Simulation summary

Ti2Nb3CN4 (Immm)
functional: DFT (PBE)
mean atomic volume: 10.5 Å3/atom

tetragonal CuFe₇C₂ (#123)
functional: DFT-LDA
spin polarisation of the electronic states near the Fermi level: -24.47 %
largest local magnetic moment (spin contribution): 2.950 Bohr magnetons

TiMoN2 (P-3m1), P-3m1 order with 62% unlike pairs
functional: DFT (PBEsol)
D_calc: 7.426 g/cm³
average nearest-neighbour interatomic distance: 2.129 Å
unit cell dimension a: 5.660 Å
lattice parameter c: 5.540 Å

hexagonal CoCu₃ (#187)
functional: DFT (PBE)
ΔE_f: 0.09 eV atom⁻¹

orthorhombic germanium(IV) oxide (#46)
functional: PBE+D3(BJ)
ΔE_f: -1.46 eV atom⁻¹
measured: GeO2 (phase not stated): formation enthalpy -580 kJ/mol, or -2 eV/atom (298 K)

rhombohedral LaYAl₂O₆ (#155), -2% biaxial strain parallel to (101̄0)
functional: MACE-MPA-0 (machine-learned potential)
mean atomic volume: 10.5 Å3/atom

hexagonal carborundum (#194)
functional: DFT (PBEsol)
remark: doubtful: it includes the strain energy of another functional's geometry
relative energy vs. the P63mc polymorph: 707.4 meV atom⁻¹

monoclinic aluminum orthotantalate (#12)
functional: PBE0@PBE
calculated E_gap: 6.72 eV

orthorhombic FeAlF₅ (#71)
functional: MACE-MPA-0 (machine-learned potential)
mean atomic volume: 12.3 Å3/atom
measured: volume 11.71 Å³/atom (diffraction)

tetragonal KBaI₃ (#127)
functional: PET-MAD-S 1.6 (machine-learned potential)
ΔE_f: -1.98 eV atom⁻¹

Ag2In (Cm), -1.2% biaxial strain in the (001) plane
functional: MACE-MPA-0 (machine-learned potential)
strain energy: 1.173 meV atom⁻¹
direction-averaged in-plane stress σ_ip (positive for tension): -0.816 GPa

α-quartz silicon(IV) oxide, at p = 4.5 GPa
functional: non-SCC DFTB (tight binding)
mean atomic volume: 10.9 Å3/atom
measured: SiO2 (P3121) at ambient pressure: volume 12.58 Å³/atom (diffraction)